## orthorhombic Li$_{2}$B$_{2}$S$_{5}$ (space group Cmcm)
GGA-PBE results
net moment: 0.00 μB per atom

## orthorhombic CaKRbBr$_{4}$ (space group Imma)
r2SCAN meta-GGA results
density: 2.80 g/cm³
energy above competing phases: 51 meV/atom
cohesive energy: 3.39 eV/atom

## monoclinic TlLuP$_{2}$O$_{8}$ (space group C2/m), compare: mixture
PBEsol against the same mixture results
energy in PBEsol above the mixture of its competing phases: 44 meV per atom

## orthorhombic thallium cadmium chloride (space group Pnma)
GGA-PBE results
energy of formation: -1.12 eV per atom

## Ba2CrWO6 (space group I4/mmm)
r²SCAN+U results
remark: the magnetic order is undecided
largest atomic moment: 2.39 μB
magnetisation: 0.00 T
lead of parallel spins over the best other order: -13 meV per magnetic atom

## tetragonal MnBaTe$_{2}$ (space group P4/nmm), double counting: following, kelvin: 600
PBEsol+DMFT at 600 K, paramagnetic results
gap of the paramagnet by DMFT: 0.0 eV

## NaSnP (space group P63mc)
HSE06 hybrid DFT results
calculated band gap: 1.08 eV
lab value: band gap = 0.95 eV (powder, diffuse reflectance)

## Gd(OH)3 (space group P63/m)
r2SCAN meta-GGA results
volume: 9.0 Å³ per atom
lab value: volume = 9.00 Å³/atom (diffraction)

## rhombohedral HfRbFrF$_{6}$ (space group R3)
GGA-PBEsol results
density: 4.72 g/cm³

## cubic Ni$_{3}$BaGe$_{3}$ (space group Pm$\bar{3}$n)
r2SCAN meta-GGA results
calculated band gap: 0.00 eV

## MgCr3HfN5 (space group Cm)
r2SCAN meta-GGA results
net moment: 0.30 μB per atom

## hexagonal Ba$_{3}$BO$_{3}$P (space group P6$_{3}$/mmc)
r²SCAN+rVV10 results
shear modulus: 31 GPa
Young's modulus: 77 GPa

## tetragonal magnesium metaborate (space group I$\bar{4}$)
HSE06 hybrid DFT results
net moment: 0.00 μB per atom

## triclinic V$_{2}$Li$_{4}$O$_{7}$ (space group P1)
r²SCAN+U results
energy of formation: -2.44 eV per atom

## tetragonal Pd$_{2}$LaB$_{2}$C (space group I4/mmm)
r2SCAN meta-GGA results
net moment: 0.00 μB per atom

## tetragonal Mg$_{7}$Dy (space group P4/mmm), no spin
GGA-PBE results
energy of formation: -0.03 eV per atom

## tetragonal PbK$_{9}$ (space group P4/nmm)
r2SCAN meta-GGA results
volume: 70.3 Å³ per atom

## tetragonal MnCrAs (space group P4/nmm)
r2SCAN meta-GGA results
volume: 15.6 Å³ per atom

## AlCrCl6 (space group R3)
r²SCAN+U+rVV10 results
remark: the magnetic order is undecided
largest atomic moment: 2.73 μB
magnetisation: 0.20 T
lead of parallel spins over the best other order: 0.0 meV per magnetic atom

## monoclinic U$_{5}$ON$_{3}$ (space group P2$_{1}$/m)
r2SCAN meta-GGA results
volume: 15.0 Å³ per atom

## orthorhombic Co$_{3}$Cs$_{2}$As$_{4}$ (space group Ibam)
the learned potential PET-OMATPES, at its own relaxed structure and not DFT's results
volume in a learned potential, at its own relaxed structure: 24.36 Å³ per atom
formation energy in a learned potential, at its own relaxed structures: -0.328 eV per atom
energy above rivals in a learned potential, at its own relaxed structures: 93 meV per atom

## orthorhombic IrZr (space group Cmcm)
GGA-PBE results
energy of formation: -0.88 eV per atom

## trigonal Ru$_{2}$SrO$_{6}$ (space group P$\bar{3}$1m)
HSE06 hybrid DFT results
net moment: 0.00 μB per atom

## tetragonal MnCu$_{2}$SiTe$_{4}$ (space group I$\bar{4}$2m)
r2SCAN meta-GGA results
volume: 27.2 Å³ per atom